DFT results

BaSrHgSn in F-43m by r²SCAN → cell volume per atom 35.2 A^3/atom
cubic La1 Ni1 Sb1 in F-43m, cubic by r²SCAN → cell volume per atom 24.0 A^3/atom
ZnNiFe4O8 in R3m by r²SCAN+U → cell volume per atom 10.6 A^3/atom
tetragonal La1 Ni10 Si2 in P4/nmm, tetragonal by r²SCAN → cell volume per atom 12.1 A^3/atom
rhombohedral ordered Ba0.75Ca0.25Mg2 in R3m, rhombohedral by r²SCAN → cell volume per atom 32.7 A^3/atom
monoclinic K1 Ni1 Rh1 S3 in P21/m, monoclinic by r²SCAN → cell volume per atom 20.1 A^3/atom
tetragonal Ge2 N1 Sc4 in I4/mmm, tetragonal by r²SCAN → cell volume per atom 18.3 A^3/atom
monoclinic Fe1 Ge2 O7 Pr1 in P21/c, monoclinic by r²SCAN+U → cell volume per atom 12.8 A^3/atom
monoclinic Ga2 Ni1 Y2 in C2/m, monoclinic by r²SCAN → cell volume per atom 20.4 A^3/atom
monoclinic Ce1 Li1 Pb1 Se3 in P21/m, monoclinic by r²SCAN+rVV10 → cell volume per atom 26.7 A^3/atom
Ca4Au5Zn2 in P2/m by r²SCAN → cell volume per atom 22.8 A^3/atom
CrS2 in P-3m1 by r²SCAN+rVV10 → cell volume per atom 17.2 A^3/atom
tetragonal Fe4 Ge6 Y1 in I-42m, tetragonal by r²SCAN → cell volume per atom 15.4 A^3/atom
cubic Pb1 Rb4 S12 U3 in Im-3m, cubic by r²SCAN+rVV10 → cell volume per atom 28.2 A^3/atom
SrPbF6 in Fm-3m by r²SCAN → cell volume per atom 22.4 A^3/atom [lab value: SrPbF6 (P42/mmc): volume 15.20 Å³/atom (diffraction)]
orthorhombic Al1 La1 S3 in Pna21, orthorhombic by r²SCAN → cell volume per atom 23.4 A^3/atom
orthorhombic Fe1 Sn3 V12 in Pmmm, orthorhombic by r²SCAN → cell volume per atom 14.4 A^3/atom
monoclinic Fr5 Se5 U1 in C2/m, monoclinic by r²SCAN+rVV10 → cell volume per atom 41.4 A^3/atom
monoclinic Ca2 Zn1 in C2/m, monoclinic by r²SCAN → cell volume per atom 31.8 A^3/atom
tetragonal Mn1 Ni5 Sb1 in P4/mmm, tetragonal by r²SCAN → cell volume per atom 13.1 A^3/atom
tetragonal Ga3 Pt4 Sr2 Zn1 in P-4m2, tetragonal by r²SCAN → cell volume per atom 19.7 A^3/atom
rhombohedral F12 Mg3 Nb1 Rb2 in R-3m, rhombohedral by r²SCAN → cell volume per atom 15.5 A^3/atom
orthorhombic Ag1 La1 Pd1 in Pmma, orthorhombic by r²SCAN → cell volume per atom 23.7 A^3/atom
hexagonal Ba1 Ni5 in P6/mmm, hexagonal by r²SCAN → cell volume per atom 14.9 A^3/atom
BaSrAmHfO6 in P-1 by r²SCAN → cell volume per atom 15.2 A^3/atom
YSe2 in Immm by r²SCAN+rVV10 → cell volume per atom 25.4 A^3/atom
rhombohedral Bi6 Nb1 O12 in R-3, rhombohedral by r²SCAN → cell volume per atom 15.3 A^3/atom
trigonal Cl6 In1 Pb1 Rb1 in P-31c, trigonal by r²SCAN+rVV10 → cell volume per atom 32.5 A^3/atom
monoclinic Ba4 Ga3 Pt2 in C2/m, monoclinic by r²SCAN → cell volume per atom 30.1 A^3/atom
Sr4P2IBr in R-3m by r²SCAN+rVV10 → cell volume per atom 32.7 A^3/atom
MgZnBr4 in C2/m by r²SCAN+rVV10 → cell volume per atom 25.7 A^3/atom
hexagonal Na3 P1 in P63cm, hexagonal by r²SCAN → cell volume per atom 23.1 A^3/atom [lab value: Na3 P1 (P63/mmc): volume 23.32 Å³/atom (165 K, diffraction)]